DFT results

[HSE06] In2TeS4 (I4/m): theoretical smallest direct gap = 2.71 eV, bandgap calculated with spin–orbit coupling (SOC) = 2.42 eV
[AFQMC on the volume (with the RPA's size correction)] InAsO3 (Pnma): equilibrium volume V0 from auxiliary-field QMC = 12.34 Å³ per atom, relative AFQMC correction to the equilibrium volume = -1.4 %, B_AFQMC = 131.8 GPa
[r2SCAN] GdNi2B2 (I4/mmm): incompressibility = 137 GPa
[PBEsol+DMFT at 600 K] ordered Hf0.75Ti0.25N (Pm-3m), double counting: following, bands: pbesol, kelvin: 600: minimum of the magnetic-ion character at the VBM and at the CBM (DMFT, 0 if gapless or if the gap is set by a wide band) = 0.00 %
[derived from the RPA on the spins' coupling (on r2SCAN+U's orbitals)] spinel cobalt gallate: energy gain of the best antiparallel spin arrangement over parallel alignment in the random phase approximation = 6.6 meV per magnetic atom
[r2SCAN+DMFT at 600 K with a fixed double counting, paramagnetic] TiCuGe (Pnma): gap in the paramagnetic DMFT spectral function = 0.0 eV, m*/m_band (DMFT) = 1.20, γ per formula unit (DMFT) = 5.0 mJ/(mol K²), largest equal-time local moment along one axis in DMFT = 1.62 μB, largest PM-state long-lived site magnetic moment along one axis calculated with DMFT = 0.20 μB
[r2SCAN] KScTe2 (R-3m): incompressibility = 33 GPa
[r2SCAN+rVV10] KAgSe2 (Pmmm): mass density = 4.45 g/cm3, energy relative to the most stable decomposition products = 83 meV per atom, atomization energy per atom = 2.94 eV per atom, Fermi-level density of states = 0.24 per eV per atom
[r2SCAN] Ru3Si(101) slab (P4/mmm): γ_surf = 2.6 J m-2
[AFQMC on cohesion (against r2SCAN)] Ca3PCl3 perovskite: auxiliary-field quantum Monte Carlo correction to the cohesive energy = -0.08 eV per atom
[r2SCAN] CeFe3B2 (Cmmm): theoretical band-gap energy = 0.0 eV
[r2SCAN] Fe2O3 (Ia-3): maximum local magnetic moment = 3.81 μB, saturation magnetic polarisation Js = 0.00 T, lowest energy among non-FM spin configurations, referenced to FM = -214 meV per magnetic atom; vs measured: ordered moment = 4.02 μB (for Fe, 10 K, neutron powder diffraction); Fe2O3 (γ, spinel, Fd-3m): saturation magnetisation = 0.52 T (293 K)
[r2SCAN+U+rVV10] CrVO4-type VPO4 (Cmcm): theoretical smallest direct gap = 1.51 eV
[r2SCAN] cesium dodecaborate (Cs2B12H12) (Fm-3): shear modulus of elasticity = 5 GPa, Young's modulus = 13 GPa
[r2SCAN] Ni2AlO4 (Fd-3m): critical strain at the ideal tensile strength = 20 %, σ_ideal for tension along a cube edge = 21.4 GPa
[r2SCAN] Nb4GaC2(20-21) slab (P6_3/mmc): γ_surf = 2.3 J m-2
[HSE06] Ti2O(PO4)2·2H2O (P-1): theoretical smallest direct gap = 4.57 eV
[r2SCAN] Mn2FeAl3 (P4/mmm): incompressibility = 120 GPa
[HSEsol] Cu2MnI4 (I-42m): enthalpy of formation = -0.6 eV per atom
[r2SCAN+U] Sr4NiTaO8 (Cmmm): average volume per atom = 14 Å³ per atom
[r2SCAN+rVV10] Ca6HfSe8 (Fm-3m): theoretical smallest direct gap = 2.22 eV
[r2SCAN] alpha-magnesium antimonide(10-11) slab: γ_surf = 0.4 J m-2
[r2SCAN] CdAlAsSe (Pmn2_1): mass density = 4.79 g/cm3, energy relative to the most stable decomposition products = 0 meV per atom, atomization energy per atom = 3.21 eV per atom
[r2SCAN] Pd4Se (P-42_1c): shear modulus of elasticity = 39 GPa, Young's modulus = 108 GPa
[r2SCAN] SrLaMgRuO6(10-1) slab (Pc): γ_surf = 1.5 J m-2
[r2SCAN+rVV10] Tm2NiSn6(041) slab (Cmmm), spin-restricted: WF = 4.1 eV
[r2SCAN] Pb2ZrTiO6 (P4mm): mass density = 7.83 g/cm3, energy relative to the most stable decomposition products = 19 meV per atom, atomization energy per atom = 5.91 eV per atom
[HSE06] La3Mn2S6Br (P2_1): theoretical band-gap energy = 2.9 eV
[r2SCAN+rVV10] CaB4O6F2 (P-1): shear modulus of elasticity = 24 GPa, Young's modulus = 56 GPa
[r2SCAN] TiO (P-62m): incompressibility = 234 GPa
[HSE06] AlVO3 (R-3): K_HSE06 = 243.4 GPa, elastic shear modulus μ at the HSE06 level = 117 GPa, modulus of elasticity (HSE06) = 303 GPa
[diffusion Monte Carlo on cohesion (with LDA's fixed nodes)] MgBe2Se3 (Cc): cohesive energy E_coh from diffusion quantum Monte Carlo = 3.78 eV per atom